With DFT-r2SCAN, we obtain for TiHfPb2O6 (Amm2) a calculated band gap of 2.59 eV.

With HSE06@PBE, we obtain for ZnSr2N2 (I4/mmm) a calculated band gap of 1.76 eV.

Calculations on a two-dimensional crystal of WSTe with DFT-PBE yield a mean nearest-neighbor separation of 2.538 angstrom, a separation of the outermost nuclei along the surface normal of 3.393 angstrom, a lattice parameter along the a axis of 3.366 angstrom and an average distance from the W site to its 6 nearest neighbors of 2.585 angstrom.

With DFT-PBE, we obtain for ReMoS2Te2 (Imm2) (ε_biax = -1.5% in the (001) plane) an average volume per atom of 22.1 Å3/atom.

With DFT-HSE06, we obtain for MgSnN2 (P3m1) (on the lattice of MgGeN2) a calculated band gap of 1.39 eV. In experiments on unstrained MgSnN2 (alloy, Fm-3m), the band gap is 2.3 eV.

With optB88-vdW, we obtain for AgCu2Al (R-3m) (at 16 GPa) an average volume per atom of 12.8 Å3/atom.

With DFT-PBE, we obtain for ordered EuS0.5Te0.5 (P4/mmm) (ε_[001] = +2%, uniaxial) a Fermi velocity averaged over the Fermi surface of 1.264 10⁵ m/s, a largest single-site spin moment (m_max) of 6.608 μ_B, a total energy per atom referenced to zero strain of 3.153 meV/atom and a tension-positive uniaxial stress of 1.862 GPa.

Calculations on Al6Ni2NbTi3 (P2/m) with DFT-PBEsol yield a ΔH_f of -0.45 eV atom⁻¹.

Calculations on NaGe (Fd-3m) with PW91 yield a Fermi velocity averaged over the Fermi surface of 6.279 10⁵ m/s.

With r2SCAN+rVV10, we obtain for ZrCr2CN2 (I4mm) (-3.6% biaxial strain parallel to (001), zero out-of-plane strain) a total magnetic moment per atom of 0.84 μB/atom.

With MEAM (force field), we obtain for AlN (ε_biax = -1% in the (0001) plane) an average volume per atom of 10.3 Å3/atom. Measurements on unstrained AlN (P63mc) find a volume of 10.43 Å³/atom (diffraction).

With DFT-PBEsol, we obtain for NiPt2Co6Fe5 (P4mm) a lattice parameter along the a axis of 2.804 angstrom, a unit-cell edge length c of 20.47 angstrom, a volumetric mass density of 11.16 g/cm3, a mean nearest-neighbor separation of 2.422 angstrom, a minimum first-shell distance around Co of 2.374 angstrom and a longest Co–X distance (X = first-shell neighbor) of 2.804 angstrom.